Formula & Space group & System & Functional & Remark & Result & measured \\
\hline
BaPbTi2O6 & P4/mmm & - & PBE & doubtful & electron band mass 0.66 m_0 & - \\
Pb$_{5}$SnS$_{4}$Se$_{2}$ & #1 & - & r2SCAN & doubtful: it includes the strain energy of another functional's geometry & ΔH$_{f}$ -0.64 eV per atom & - \\
C & Fd-3m & -0.5% biaxial strain in the (001) plane & PBE+D4 & - & electron band mass 0.40 m_0 & unstrained C (diamond, Fd-3m): electron mass 0.386 m_e (single crystal, conductivity, time-resolved cyclotron resonance) \\
Sn2Ge2SeTe3 & - & sheet, +1.6% biaxial strain in its plane & HSE03 & - & computed minimum direct band gap 0.617 eV & - \\
Ni$_{3}$Al$_{4}$ & #12 & +2.4% equibiaxial strain in (100) & EAM (force field) & - & strain energy per atom 8.575 meV/atom; mean biaxial stress (tension positive) 3.878 GPa & - \\
ZrSi$_{5}$Ge$_{6}$ & #5 & - & PBEsol & - & minimum optical phonon frequency ω$_{min}$ at the Γ point (imaginary modes negative) 38.66 1/cm & - \\
B1 SiC & - & - & rev-vdW-DF2 & - & mass per unit volume 3.997 g/cm³; mean distance to the closest neighbouring atom 2.027 angstrom; cell parameter a 4.054 angstrom; minimum distance from Si to any other atom 2.027 angstrom & SiC (α, P63mc): density 3.15 g/cm³ (single crystal, whisker) \\
SnSiO$_{4}$ & #113 & - & PBEsol & - & ΔH$_{f}$ -2.19 eV per atom & - \\
Co$_{3}$NiSi$_{8}$ & #65 & +4.5% axial strain in the [100] direction & PET-MAD-S 1.6 (machine-learned potential) & - & atomic volume 12.8 Å³/atom & - \\
ZnSnO$_{3}$ & #12 & ε = +2% along [010], all other strain components zero & PBEsol & - & computed band gap E$_{g}$ 0.62 eV & ZnSnO3 (phase not stated): band gap 3.5 eV (1e+20 carriers per cm³) \\
ZnFeNiO$_{4}$ & #74 & - & HSE06 & - & highest spin moment of any atom 1.857 Bohr magnetons & - \\
Ta$_{5}$Ge$_{3}$ & #140 & -0.5% equibiaxial strain in (001) & PET-OMAD-S (machine-learned potential) & - & strain energy per atom 0.877 meV/atom; mean biaxial stress (tension positive) -1.736 GPa & - \\
ScLuTa2O8 & P2 & - & MACE-MPA-0 (machine-learned potential) & - & G$_{VRH}$ 64.01 GPa; Hill-averaged Young's modulus 169.3 GPa; polycrystalline Poisson's ratio ν (Hill average) 0.322; isotropic aggregate V$_{P}$ 5.534 km s⁻¹; shear sound speed (polycrystalline) 2.834 km s⁻¹; Debye temperature from elastic constants 409.2 K & - \\
HgSnGeO & #160 & - & SevenNet-l3i5 (machine-learned potential) & without LO-TO splitting & highest optical phonon frequency at Γ 535 1/cm & - \\
Li$_{2}$CdZnP$_{2}$ & #160 & ε = -4.5% along [1$\bar{1}$00], all other strain components zero & PBEsol & - & computed band gap E$_{g}$ 0.80 eV & - \\
HfMoS$_{4}$ & #187 & - & rev-vdW-DF2 & - & minimum optical phonon frequency ω$_{min}$ at the Γ point (imaginary modes negative) 23.76 1/cm & - \\
Ge2SbGaTe5 & P3m1 & - & LDA & - & electronic density of states near the Fermi level (within about 0.2 eV) 0.269 states/eV per atom & - \\
BaZn$_{4}$Si$_{3}$ & #123 & - & SevenNet-l3i5 (machine-learned potential) & - & C$_{44}$ 28.60 GPa; polycrystalline Poisson's ratio ν (Hill average) 0.331; isotropic aggregate V$_{P}$ 4.112 km s⁻¹; shear sound speed (polycrystalline) 2.065 km s⁻¹; Debye temperature from elastic constants 256.3 K & - \\
In$_{4}$N$_{3}$As & #25 & at 5 gigapascals & PBEsol & - & cell parameter a 3.601 angstrom; unit-cell parameter b 7.432 angstrom; c-axis length 5.159 angstrom; mass per unit volume 6.929 g/cm³; mean distance to the closest neighbouring atom 2.196 angstrom; minimum first-shell distance around In 2.131 angstrom & - \\
LiFeP & #129 & - & PBEsol & doubtful & c-axis length 5.867 angstrom & c = 6.041 Å (single crystal) \\
RuFeSe$_{4}$ & #10 & - & PBE & - & electron band mass 1.35 m_0 & - \\
Li5Ag3MnO6 & Cc & - & PBE+U & - & highest spin moment of any atom 3.140 Bohr magnetons & - \\
FeCo$_{3}$ & #221 & - & MEAM (force field) & - & atomic volume 11.3 Å³/atom & - \\
Pb$_{3}$Bi$_{2}$ & #164 & - & RPBE & doubtful & electronic density of states near the Fermi level (within about 0.2 eV) 0.390 states/eV per atom & - \\
WMoO$_{4}$ & #187 & - & r2SCAN+D3(BJ)-ATM & - & electron band mass 0.63 m_0 & - \\
GeSnS$_{4}$ & #82 & - & r2SCAN & - & electron band mass 0.42 m_0 & - \\
Mn$_{2}$PtNi & #123 & - & RPBE & not the ground state; doubtful: it relaxed to a cell whose proportions differ from the given one's by over 8% & electronic density of states near the Fermi level (within about 0.2 eV) 0.427 states/eV per atom; avg. Fermi velocity v$_{F}$ 5.643 10⁵ m/s; spin polarization near the Fermi level -14.44 %; G$_{VRH}$ 63.51 GPa; Hill-averaged Young's modulus 166.4 GPa; C$_{11}$ 229.2 GPa & - \\
CrSi2-type WAl2 & P6222 & - & LDA & - & electronic density of states near the Fermi level (within about 0.2 eV) 0.727 states/eV per atom & - \\
orthorhombic Ba2SiO4 & Pnma & -0.75% biaxial strain in the (010) plane & PBE+D4 & - & computed band gap E$_{g}$ 5.04 eV & - \\
Al$_{2}$NP & #156 & -2.25% equibiaxial strain in (10$\bar{1}$0) & MACE-MPA-0 (machine-learned potential) & without LO-TO splitting & highest optical phonon frequency at Γ 674 1/cm & - \\
Ba$_{3}$HfTi$_{2}$O$_{9}$ & #123 & +2% axial strain in the [001] direction & PBE & - & atomic volume 13.8 Å³/atom & - \\
La$_{2}$ScAlO$_{6}$ & #123 & - & PBEsol & - & cell parameter a 3.920 angstrom; c-axis length 7.717 angstrom; mass per unit volume 6.242 g/cm³; mean distance to the closest neighbouring atom 2.065 angstrom & - \\